Calculated properties

Ti2N2O (space group Cmc2_1) | PBEsol | d_max from Ti to its first coordination shell: 1.914 angstrom
AuCu3-type Ga3Lu | LDA (remark: doubtful) | avg. Fermi velocity v_F: 6.866 10⁵ m/s
B3 AlSb, biaxially strained by +1.5% in the (111) plane | RPBE | mean atomic volume: 31.5 Å^3/atom [lab value: unstrained AlSb (F-43m): volume 28.86 Å³/atom (diffraction)]
GeSi3 (space group P-4m2), biaxially strained by +1.5% in the (100) plane | GFN1-xTB (tight binding) | wavenumber of the lowest-lying optical phonon at the Brillouin zone centre (negative if imaginary): 104.7 cm^-1
YK2Te2F (space group Cmmm) | PBE | formation energy: -1.75 eV/atom
NiPd2CoGe4 (space group Pm) | PBE | shortest Pd nearest-neighbour distance: 2.468 angstrom | d_max from Pd to its first coordination shell: 2.928 angstrom
SnSiO4 (space group I4_1md), -0.5% uniaxial deformation along [001] | PBE+D3(BJ) | m_e*: 0.27 m_e
InAgAu (space group F-43m) | PET-OMAD-S (machine-learned potential) | wavenumber of the lowest-lying optical phonon at the Brillouin zone centre (negative if imaginary): 106.7 cm^-1
wurtzite AlAs (space group P63mc) | PBEsol | C33: 147.3 GPa | C44: 31.11 GPa
LuAl3O6 (space group R3) | HSE03 | calculated E_gap: 6.63 eV
KF (space group Fm-3m) | r²SCAN+SOC | calculated E_g (direct): 6.601 eV [lab value: band gap 11.0 eV (NaCl structure, approximate value)]
PbBr2 (space group P4_2/mnm), biaxially strained by +1% in the (001) plane | PBEsol | mean atomic volume: 37.7 Å^3/atom [lab value: unstrained PbBr2 (Pnma): volume 30.32 Å³/atom (diffraction)]
AlGa2InO6 (space group R3) | HSE06@PBE | calculated E_gap: 4.32 eV
Pb3GeSn2 (space group Imm2), +3% biaxial strain in the (010) plane | MACE-MPA-0 (machine-learned potential) | strain energy: 7.425 meV atom⁻¹ | ⟨σ_∥⟩ (tension positive): 1.086 GPa
Ga2PAs (space group P3m1) | GFN1-xTB (tight binding) | Voigt–Reuss–Hill shear modulus: 34.14 GPa | isotropic Young's modulus in the Voigt–Reuss–Hill (VRH) scheme: 86.78 GPa | C11: 113.1 GPa | C12: 44.76 GPa | C13: 29.98 GPa | C33: 132.9 GPa
In2PSb (space group R3m), 8 GPa | PBEsol | wavenumber of the lowest-lying optical phonon at the Brillouin zone centre (negative if imaginary): 15.33 cm^-1
MoSTe (space group R3m), biaxially strained by -3% in the (0001) plane | PBE+D3(BJ) | strain energy: 26.11 meV atom⁻¹ | ⟨σ_∥⟩ (tension positive): -7.027 GPa
BiSbSTe2 (space group R3m), biaxially strained by -2% in the (0001) plane | r²SCAN+D4 | direction-averaged hole mass m_h (harmonic mean): 1.134 m_e | strain energy: 6.608 meV atom⁻¹ | ⟨σ_∥⟩ (tension positive): -1.748 GPa
Ge2SeTe, two-dimensional structure | r²SCAN (remark: doubtful) | m_e*: 0.57 m_e
Hf3SrBa2O9 (space group P4/mmm) | r²SCAN | wavenumber of the lowest-lying optical phonon at the Brillouin zone centre (negative if imaginary): 41.61 cm^-1
AgTe (space group P6_3mc) | MACE-MPA-0 (machine-learned potential) | mean atomic volume: 32.4 Å^3/atom [lab value: AgTe (Pnma): volume 25.74 Å³/atom (diffraction)]
VO2 (space group Pnma) | PET-OMat-S (machine-learned potential) | structural energy difference relative to the I4/m form: -11.37 meV atom⁻¹
NbTiCN (space group P4/mmm) | PBE | mean atomic volume: 10.4 Å^3/atom
Al6NbTi (space group C2/m), 8 GPa | PBEsol | mean atomic volume: 14.7 Å^3/atom
Ni2Fe (space group I4/mmm) | PBE | DOS near E_F (about ±0.2 eV): 0.775 states/eV per atom | avg. Fermi velocity v_F: 3.853 10⁵ m/s | spin polarisation in the vicinity of the Fermi level: -55.48 % | max. atomic spin moment m_s: 2.561 μ_B
gaspéite (NiCO3), ferromagnetic (0001) planes stacked antiferromagnetically | WC | mean atomic volume: 8.7 Å^3/atom [lab value: NiCO3 (R-3c): volume 9.05 Å³/atom (diffraction)]
SnHfO4 (space group P2/c) | PBE | calculated E_g (direct): 3.510 eV
CoPt (space group P63/mmc), spins alternating (0001) planes | WC | DOS near E_F (about ±0.4 eV): 1.515 states/eV per atom | max. atomic spin moment m_s: 1.774 μ_B [lab value: CoPt (P4/mmm): ordered moment 1.7 μB (powder, for Co, neutron diffraction)]
Al2In2P3As (space group R3m) | WC (remark: doubtful: it includes the strain energy of another functional's geometry) | formation energy: -0.35 eV/atom
InAg3Se2 (space group Pmmm) | LDA (remark: doubtful: the k-mesh, or the interpolation on it, may be too coarse) | DOS near E_F (about ±0.2 eV): 0.406 states/eV per atom
SnGeO4 (space group P-421m) | AM05 | mean atomic volume: 11.1 Å^3/atom
MoS2, two-dimensional structure, uniaxial strain of +3% parallel to the shortest primitive vector, no Poisson relaxation | revPBE (remark: doubtful: the k-points may have missed a band edge, or a crossing of bands) | CBM depth below vacuum: 4.48 eV